Calculated properties

We ran r2SCAN+U on LiFePO5 (C2/m) and found that its volume per atom is 11.2 Å³/atom.
We ran PBE on CaIrO3 (Cmcm) and found that its volume per atom is 11.6 Å³/atom. In experiments on CaIrO3 (Cmcm), the volume is 11.34 Å³/atom (298 K, diffraction).